Calculated properties

HgAl2Po4 (I-4) by PET-MAD-S 1.6+D3(BJ) (machine-learned potential) -> average volume per atom 34.8 Å^3/atom
BaAg2GeS4 (I222) by HSE06 -> average volume per atom 24.0 Å^3/atom [expt.: BaAg2GeS4 (I-42m): volume = 23.36 Å³/atom (diffraction)]
C20H20AsF6O4S12 (P-1), at 4 GPa by HSE06+D3(BJ) -> average volume per atom 9.9 Å^3/atom [expt.: C20H20AsF6O4S12 (P-1) at ambient pressure: volume = 12.47 Å³/atom (293 K, diffraction)]
V3NiS6 (R-3) by PBEsol -> average volume per atom 14.7 Å^3/atom
cubic antiperovskite Ca3GeO (Pm-3m) by MACE-MPA-0 (machine-learned potential) -> average volume per atom 21.9 Å^3/atom [expt.: volume = 21.14 Å³/atom (diffraction)]
NiPd2 (C2/m), at 16 GPa by PET-OMat-S (machine-learned potential) -> average volume per atom 12.8 Å^3/atom
AsAuF6 (Fm-3m) by r2SCAN -> average volume per atom 18.6 Å^3/atom
V3Se2Te4 (P3m1) by rev-vdW-DF2 -> average volume per atom 24.0 Å^3/atom
Sn3Ge2 (Imm2) by GFN1-xTB (tight binding) -> average volume per atom 28.9 Å^3/atom
Ge2SnS3 (P-3m1) by LDA -> average volume per atom 20.5 Å^3/atom
Ti3Se4 (C2/m), -0.75% uniaxial strain along [001] by PBEsol -> average volume per atom 18.7 Å^3/atom
Hf4SnS3Se7 (P3m1) by rev-vdW-DF2 -> average volume per atom 24.2 Å^3/atom
In3Ga4Sb3As4 (R3m) by GAM -> average volume per atom 30.4 Å^3/atom
HfTaSi2C4 (P3m1) by PET-OMat-S (machine-learned potential) -> average volume per atom 12.8 Å^3/atom
Zn2SeS (P-4m2) by r2SCAN -> average volume per atom 21.1 Å^3/atom
CAl4Cl6O (R3m) by rVV10 -> average volume per atom 26.0 Å^3/atom
BN (Fmm2) by vdW-DF3-opt1 -> average volume per atom 8.9 Å^3/atom [expt.: BN (F-43m): volume = 5.91 Å³/atom (diffraction)]
SrAl2TiO6 (R32) by LDA -> average volume per atom 9.8 Å^3/atom
Ni3AuS (Pm-3m) by r2SCAN+rVV10 -> average volume per atom 13.7 Å^3/atom
Pt2NiSn (P4/mmm) by SevenNet-l3i5 (machine-learned potential) -> average volume per atom 15.7 Å^3/atom
BaGa2B2S7 (R32) by HSE06 -> average volume per atom 28.2 Å^3/atom
CeRu2Si2 (I4/mmm) by LDA+U -> average volume per atom 16.3 Å^3/atom [expt.: volume = 17.15 Å³/atom (diffraction)]
Ru5Al6 (Immm) by PBEsol -> average volume per atom 14.1 Å^3/atom
SiO2 (I41/amd), started as anatase by non-SCC DFTB (tight binding) -> average volume per atom 8.2 Å^3/atom [expt.: SiO2 (P3221): volume = 12.55 Å³/atom (diffraction)]
C8H6N2O2Te4 (P-1), -1% biaxial strain in the (010) plane by r2SCAN+D3(BJ) -> average volume per atom 14.4 Å^3/atom
LiMgPdSn-type CrFeCoGe, -0.8% biaxial strain in the (001) plane by PBEsol -> average volume per atom 11.2 Å^3/atom
W3Mo4 (Fmm2), +0.8% uniaxial strain along [001] by EAM (force field) -> average volume per atom 15.8 Å^3/atom
CaRuN3 (Cmcm) by PBEsol -> average volume per atom 13.4 Å^3/atom
SbSO (I4/mmm) by SevenNet-l3i5 (machine-learned potential) -> average volume per atom 18.1 Å^3/atom
K4Na2SbBi (P-6m2) by HSE06 -> average volume per atom 38.8 Å^3/atom
CsRbCd2Bi2 (P4mm) by PET-MAD-S 1.6 (machine-learned potential) -> average volume per atom 37.8 Å^3/atom
MnS2 (P63mc), -2.4% biaxial strain in the (0001) plane by rev-vdW-DF2 -> average volume per atom 17.2 Å^3/atom [expt.: unstrained MnS2 (Pa-3): volume = 18.76 Å³/atom (diffraction)]